TiSn₂PtS₈ (space group Cm) was studied in SCAN+rVV10 (remark: doubtful: the gap is so narrow that the bands may be crossed or inverted), where its calculated lowest direct band-gap energy E_dir equals 0.559 eV.

Within MACE-MPA-0 (machine-learned potential), Fe₂Al₂Si (space group P3̄m1) is found to have a compression modulus of 142 GPa.

Within r²SCAN, Ta₄VMn₅ (space group P4/mmm) (-1% biaxial strain in the (001) plane) is found to have a length of lattice vector a of 2.982 Å, a unit-cell edge length c of 15.12 Å, a ρ of 12.96 g/cm³, an average nearest-neighbour interatomic distance of 2.586 Å, a d_min(Ta–first shell) of 2.610 Å and a longest Ta bond length in the first coordination shell of 3.077 Å.

gamma-MnS (space group P63mc) was studied in mBEEF (remark: not the ground state), where its calculated energy gap equals 1.08 eV.

Ag₉Zn (space group P4/m) was studied in r²SCAN (remark: doubtful: the k-mesh, or the interpolation on it, may be too coarse), where its length of lattice vector a equals 6.423 Å and its unit-cell edge length c equals 4.119 Å.

Within GGA-PBEsol, Cd3Mg3S2Te4 (space group Pm) is found to have a V/N of 30.1 Å3/atom.

Within r²SCAN, Mn₃Pd₄In (space group I4/mmm) (remark: not the ground state) is found to have a net spin moment of 1.70 μ_B/atom.

Al₂Ga₂Sb₃As (space group P3m1) was studied in PET-OMat-S (machine-learned potential), where its E_f equals -0.19 eV atom⁻¹.

MnFe4Pd4Ni (space group P4mm) was studied in PET-OMat-S (machine-learned potential) (remark: without LO-TO splitting), where its ω_max(Γ) equals 247 cm^-1.

Within r²SCAN, Ti₂ZnN (space group R3̄m) (+1.6% uniaxial strain along [1-100]) is found to have a unit-cell edge length c of 19.88 Å, a ρ of 5.562 g/cm³, an average nearest-neighbour interatomic distance of 2.250 Å, a d_min(Ti–first shell) of 2.073 Å, a longest Ti bond length in the first coordination shell of 2.093 Å and a strain averaged over the two transverse directions of -0.379 %.

SO2 (space group P42/mnm) was studied in vdW-DF2, where its V/N equals 11.8 Å3/atom. In the lab, SO2 (Aea2) shows a volume of 18.45 Å³/atom (143 K, diffraction).

Ga5P2As2Sb (space group C2) was studied in GGA-PBEsol (remark: without LO-TO splitting), where its ω_max(Γ) equals 355 cm^-1.

Within r2SCAN+D3(BJ), C8H6O4 (space group P-1) (remark: without LO-TO splitting) is found to have an ω_max(Γ) of 3242 cm^-1.

Sr2MgAg4Ga3 (space group P-4m2) was studied in GGA-PBEsol, where its V/N equals 21.8 Å3/atom.

Within SevenNet-l3i5 (machine-learned potential), MgAg₂SnS₄ (space group P4̄2m) is found to have a polycrystalline shear modulus in the Voigt-Reuss-Hill approximation of 15.12 GPa, a VRH Young's modulus of 41.30 GPa, an elastic stiffness constant C11 of 60.81 GPa, an elastic stiffness constant C12 of 46.67 GPa, an elastic stiffness constant C13 of 44.29 GPa and an elastic stiffness constant C33 of 69.79 GPa.

Within GGA-PBEsol, K₈NaLi₃Sb₄ (space group Imm2) is found to have a calculated energy gap of 0.55 eV.

Within LDA, Au₂TlInS₄ (space group P222₁) (remark: doubtful: it includes the strain energy of another functional's geometry) is found to have an E_f of -0.22 eV atom⁻¹.

Within optPBE-vdW, Ta₆CAs₅ (space group Amm2) is found to have a V/N of 17.8 Å3/atom.

Within r2SCAN+D3(BJ), Zr2TiS2Se4 (space group P3m1) (-1% biaxial strain in the (0001) plane) is found to have a length of lattice vector a of 3.635 Å, a unit-cell edge length c of 18.11 Å, a ρ of 4.888 g/cm³, an average nearest-neighbour interatomic distance of 2.594 Å, a d_min(S–first shell) of 2.556 Å and a longest S bond length in the first coordination shell of 2.556 Å.

Ag₂AlFeCl₆I₂ (space group P1) (spins ferromagnetic) was studied in GGA-PBEsol, where its net spin moment equals 0.42 μ_B/atom.

Within MS-B86bl, In₃AlAs₄ (space group R3̄m) is found to have a calculated energy gap of 0.00 eV.

Within GGA-PBEsol, W5TiN6 (space group P3m1) is found to have a V/N of 11.6 Å3/atom.

Within CHGNet 0.3.0 (machine-learned potential), Mg₃PdAu₅Zn₃ (space group Imm2) is found to have a V/N of 16.8 Å3/atom.

ZrPd₆Ga (space group Cmmm) (Cmmm order) was studied in GGA-PBEsol (remark: doubtful: it relaxed to a cell whose proportions differ from the given one's by over 8%), where its density of states within about 0.4 eV of the Fermi energy equals 0.506 states/eV per atom and its energy relative to the P4/mmm ordering equals 29.88 meV/atom.